gallium oxide (GaO) (Immm), biaxial ε∥ = +3%, (001) plane
functional: DD-PBE0
calculated lowest direct bandgap: 2.919 eV

Cd5SnS4Se2 (P-3m1), at the lattice parameters of Pb5SnS4Se2
functional: HISS
calculated lowest direct bandgap: 1.264 eV

ordered CaS0.5Se0.5 (R-3m), uniaxial strain ∥ [0001]: +1.5%, transverse dimensions constant
functional: MS-PBEl
calculated lowest direct bandgap: 3.455 eV

mercury beryllium zinc sulfide (HgBeZn2S4) (R3m)
functional: DFT-PBEsol
calculated lowest direct bandgap: 0.984 eV

Cu2AlBSe4 (I-4), ε_[001] = -1.5%, uniaxial
functional: HSEsol
calculated lowest direct bandgap: 2.466 eV
elastic strain energy: 0.922 meV per atom
uniaxial stress (tension positive): -1.026 GPa

BSi2As (I-42d), biaxial ε∥ = +0.5%, (100) plane
functional: DFT-r2SCAN
calculated lowest direct bandgap: 0.258 eV

GaAl2BAs4 (Amm2)
functional: B1WC
calculated lowest direct bandgap: 1.212 eV

B2AsSb (R3m), ε_[1-100] = -3%, uniaxial
functional: evGW0@r2SCAN
calculated lowest direct bandgap: 2.252 eV

Sr2P2O7 (C2/m)
functional: DFT-HSE06
calculated lowest direct bandgap: 7.021 eV

NaLiGa2Te4 (I-4)
functional: DFT (LDA)
calculated lowest direct bandgap: 1.652 eV

ordered BeSnP0.5As1.5 (C2), +3% equibiaxial strain in (001), other strain components zero
functional: DFT-HSE06
calculated lowest direct bandgap: 1.516 eV
elastic strain energy: 19.76 meV per atom
mean biaxial stress (tension positive): 4.614 GPa

TiNBr (R-3m), at the lattice parameters of ZrNBr
functional: LDA (VWN)
calculated lowest direct bandgap: 1.183 eV

ordered Sn0.25Ge0.5Si0.25Se2 (P-4)
functional: DFT (LDA)
calculated lowest direct bandgap: 1.347 eV

CuNCO (P21/m)
functional: HSE06+D3
calculated lowest direct bandgap: 4.576 eV

lithium lead fluoride (Li2PbF6) (P-31m)
functional: TM
calculated lowest direct bandgap: 3.227 eV

Ga2BAs2Sb (Imm2)
functional: revTPSS
calculated lowest direct bandgap: 1.040 eV

Al4CO4 (Cmc21), biaxial ε∥ = -0.5%, (001) plane
functional: DFT-r2SCAN
calculated lowest direct bandgap: 4.512 eV

calcium aluminum telluride (Ca3Al2Te6) (R3), -3% equibiaxial strain in (0001), other strain components zero
functional: DFT (LDA)
calculated lowest direct bandgap: 1.265 eV

HfSSe (P3m1)
functional: HISS+SOC
calculated lowest direct bandgap: 1.722 eV

Ga3AlN4 (P-43m)
functional: DD-r2SCANH
calculated lowest direct bandgap: 4.099 eV
measured: Ga3AlN4 (alloy, P63mc): band gap = 3.95 eV (film, 106 nm, 300 K, spectroscopic ellipsometry)

ordered Cd0.25Zn0.75Te (P-43m)
functional: DFT-HSE06
calculated lowest direct bandgap: 1.911 eV

Cs2CdZnP2 (P-6m2)
functional: N12-SX
calculated lowest direct bandgap: 0.941 eV

SnBiO2Br (I4mm)
functional: DFT-HSE06
calculated lowest direct bandgap: 2.489 eV
hole conductivity effective mass (directional harmonic mean): 1.048 m0

CdHfF6 (Fm-3m)
functional: DD-RSH-CAM
calculated lowest direct bandgap: 13.19 eV

barium calcium cadmium antimonide (BaCaCdSb2) (Cmc21)
functional: GLLB-SC
calculated lowest direct bandgap: 1.139 eV

Ga3Al2AsSb4 (Imm2), -1.5% uniaxial strain along [010]
functional: evGW0@r2SCAN
calculated lowest direct bandgap: 1.211 eV

cesium zinc bismuth fluoride (CsZnBiF6) (P312)
functional: DFT-HSE06
calculated lowest direct bandgap: 6.169 eV
G_VRH: 7.56 GPa
Young's modulus E in the Hill approximation: 20.64 GPa
stiffness matrix element C11: 49.95 GPa
stiffness matrix element C12: 37.87 GPa
stiffness matrix element C13: 14.56 GPa

MgOF (C2/m)
functional: LMBJ
calculated lowest direct bandgap: 7.026 eV

ordered In0.4Ga0.2Al0.4N (R3m), ε_[1-100] = +1%, uniaxial
functional: DFT-PBEsol
calculated lowest direct bandgap: 0.770 eV

yttrium phosphide (YP5) (P21/m)
functional: DFT-HSE06
calculated lowest direct bandgap: 1.356 eV

GeSbSe3 (R-3)
functional: sX-LDA
calculated lowest direct bandgap: 0.372 eV

rubidium sodium indium fluoride (Rb2NaInF6) (I4/m), +3.6% equibiaxial strain in (110), other strain components zero
functional: HISS+SOC
calculated lowest direct bandgap: 8.623 eV